Simulation summary

Task: estimate the HSE06 result for BeSnPAs (#24).
Answer: theoretical lowest direct bandgap 1.548 eV

Q: What does evGW0@r2SCAN give for RbLiCd₃O₄ (#8) (under uniaxial strain of +1% in the [010] direction)?
A: The theoretical lowest direct bandgap is 1.978 eV.

Task: estimate the HSE06+D3(BJ) result for In₃Ga₃S₃Te₂Se (#157).
Answer: theoretical lowest direct bandgap 1.034 eV

Q: What does TM give for LiTlS2 (P-4m2)?
A: The theoretical lowest direct bandgap is 1.059 eV.

Q: What does DD-PBE0+SOC give for Cd₂Zn₃Se₃Te₂ (#160)?
A: The theoretical lowest direct bandgap is 0.556 eV.

Q: What does rev-vdW-DF2 give for Ga3AlN4 (R3m) (+0.8% uniaxial strain along [11-20])?
A: The theoretical lowest direct bandgap is 2.038 eV.
As measured, Ga3AlN4 (alloy, P63mc) has a band gap of 3.95 eV (film, 106 nm, 300 K, spectroscopic ellipsometry).

Task: estimate the HISS result for ZnGaAlSeS₂Te (#1).
Answer: theoretical lowest direct bandgap 2.944 eV, modulus of rigidity (Hill average) 28.44 GPa, VRH Young's modulus 71.14 GPa, isotropic Poisson ratio (VRH) 0.251, vL (polycrystal) 4.477 km s⁻¹ and transverse elastic wave velocity in the polycrystal 2.582 km s⁻¹

Q: What does HISS+SOC give for RbBaCO₃F (#187)?
A: The theoretical lowest direct bandgap is 6.620 eV.